Calculated properties

Q: What does HSE06 give for the (001) surface of triclinic C8H16CoO12 [P-1] (outermost layer H, subsurface H and O, from the bulk band edges)?
A: The valence band maximum below the vacuum level is 5.09 eV.

Task: estimate the r²SCAN result for the (001) surface of tetragonal Hf2Pt2InSb [I-42d] (outermost layer 2 Pt, subsurface Hf2InSb, from the bulk band edges).
Answer: valence band maximum below the vacuum level 4.96 eV

Q: What does HSE06 give for the (130) surface of orthorhombic YBO2Se [Cmc21] (outermost layer Se, subsurface O, from the bulk band edges)?
A: The valence band maximum below the vacuum level is 6.59 eV.

Task: estimate the HSE06 result for the (10-10) surface of trigonal ZnMnS2 [P3m1] (outermost layer ZnS, subsurface MnS, from the bulk band edges).
Answer: valence band maximum below the vacuum level 6.75 eV

Q: What does r²SCAN+rVV10 give for the (001) surface of monoclinic Bi3AsS6 [P21/m] (outermost layer S, subsurface Bi, from the bulk band edges)?
A: The valence band maximum below the vacuum level is 5.49 eV.

Q: What does r²SCAN+rVV10 give for the (100) surface of Mg5TeSe4 [I-4m2] (ending in Mg5TeSe4 over Mg5TeSe4, from the bulk band edges)?
A: The valence band maximum below the vacuum level is 5.89 eV.

Task: estimate the r²SCAN result for the (1110) surface of tetragonal ordered BeTe0.6Se0.4 [I-4m2] (outermost layer Be5Te3Se2, subsurface Be5Te3Se2, from the bulk band edges).
Answer: valence band maximum below the vacuum level 5.50 eV

Q: What does r²SCAN give for the (001) surface of tetragonal Zr2Ni2GaBi [I-42d] (outermost layer 2 Ni, subsurface Zr, from the bulk band edges)?
A: The valence band maximum below the vacuum level is 4.45 eV.

Task: estimate the HSE06 result for the (011) surface of monoclinic Ba2Bi2O5 [P21/c] (outermost layer Bi, subsurface O, from the bulk band edges).
Answer: valence band maximum below the vacuum level 4.47 eV

Measurements on SnSe (orthorhombic (GeS-type, Pnma)) find an ionisation energy of 4.92 eV ((100) face, XPS secondary cut-off).
Q: What does r²SCAN+rVV10 give for the (011) surface of alpha-tin(II) selenide (outermost layer Se, subsurface Sn, from the bulk band edges)?
A: The valence band maximum below the vacuum level is 4.96 eV.

Task: estimate the HSE06 result for the (001) surface of C9H10AgNO3 [P21] (ending in 2 H over O, from the bulk band edges).
Answer: valence band maximum below the vacuum level 5.79 eV

Q: What does HSE06 give for the (100) surface of orthorhombic Cs2CrO4 (caesium chromate) [Pnma] (outermost layer Cs, subsurface 2 O, O, Cr and O, from the bulk band edges)?
A: The valence band maximum below the vacuum level is 6.96 eV.